First-principles data

Within rMS-RPBEl, the (110) surface of strontium niobium oxide (Sr$_{2}$Nb$_{2}$O$_{7}$) (space group C2/m) (11.2 Å film) is found to have a calculated smallest direct gap of 4.392 eV. As measured, bulk Sr2Nb2O7 (layered perovskite, Cmc21) has a band gap of 4.0 eV. Hf2ZrPt3Al3 (space group Amm2) was studied in PET-MAD-S 1.6 (machine-learned potential) (remark: doubtful: it relaxed to a cell whose proportions differ from the given one's by over 8%), where its shear modulus (Hill average) equals 56.64 GPa, its Young's modulus (Hill average) equals 151.9 GPa, its highest zone-centre vibration of the computed cell equals 322.0 cm⁻¹, its energy of mixing from HfPtAl and ZrPtAl in the P-62m structure equals -1.059 meV/atom, its Poisson's ratio (Hill average) equals 0.341 and its longitudinal speed of sound in a polycrystal equals 4.476 km/s. The (10-10) surface of Nb2RhAl3 (space group P63/mmc) (4.5 Å film) was studied in r²SCAN, where its mean distance to the nearest neighbour equals 2.514 Å, its distance between the film's outermost nuclei equals 2.972 Å and its shortest distance between two atoms equals 2.469 Å. P$_{Si}$ (next to 3 Ge and 1 Si) in SiGe (space group Cm) (1 in 18) was studied in r²SCAN, where its lattice constant a equals 12.98 Å, its lattice constant b equals 3.915 Å, its lattice constant c equals 5.550 Å, its mean distance from the doped site to its 4 nearest neighbours equals 2.391 Å and its change in volume per atom equals -0.468 %. A neutral Ir-on-Ru antisite in VRuIr6 (space group P4/mmm) (32-atom cell, from the pure elements) was studied in r²SCAN+SOC (remark: doubtful: it includes the strain energy of another functional's geometry), where its formation energy equals 0.13 eV. I$_{Te}$ (site 2 of 2) in In$_{4}$Te$_{2}$SeS (space group R3m) (1 in 8) was studied in r²SCAN+D4, where its calculated widest gap near the Fermi level equals 0.630 eV and its calculated gap between filled and empty levels equals 0.000 eV. Y$_{2}$Ge$_{2}$O$_{7}$ (space group P4$_{3}$2$_{1}$2) was studied in GGA-PBEsol, where its volume equals 13.0 Å³ per atom. Experiment gives Y2Ge2O7 (P43212) a volume of 13.02 Å³/atom (diffraction). Within HSE, a (110)-oriented film of intermetallic MgYPt$_{2}$ (about 7 Å thick, with In for the outermost Mg) is found to have a calculated band gap of 0.00 eV. Within SCAN+rVV10, the (110) surface of YSO (space group Cmce) (7.7 Å film) is found to have an electron affinity of 2.34 eV. Within MACE-MPA-0+D3(BJ) (machine-learned potential), Rb substituting for Ba in Ba2ThAg2Se5 (space group C2/m) (1 in 6) is found to have a substitution energy of 2.06 eV. MgZnNa$_{4}$Si$_{2}$Se$_{8}$ (space group Amm2) was studied in HSE (remark: doubtful: it includes the strain energy of another functional's geometry), where its energy of mixing from MgNa2SiSe4 and ZnNa2SiSe4 in the I-42m structure equals 1.338 meV/atom. Within MGGAC, a (110) film of SrCaMgP2 (about 8 Å thick (on the ordered crystal's own axes)) is found to have a calculated band gap of 1.60 eV. Within r²SCAN, Ag$_{3}$SiTe$_{4}$ (space group I-42m) is found to have a lattice constant a of 6.249 Å and a lattice constant c of 12.51 Å. Within r²SCAN, a (100)-oriented film of thallium indium selenide (TlInSe) (about 11 Å thick (on the ordered crystal's own axes), with K for the outermost Tl) is found to have an ionization energy of 2.28 eV. Within LDA, the (010) surface of titanium tantalum nickel silicide (TiTaNi$_{2}$Si$_{2}$) (space group Amm2) (5.9 Å film) (remark: doubtful: it includes the strain energy of another functional's geometry) is found to have a surface energy of 2.38 J/m². The (10-10) surface of intermetallic CoAl$_{3}$ (space group P-3m1) (14.6 Å film) was studied in GGA-PBEsol, where its surface energy equals 0.96 J/m².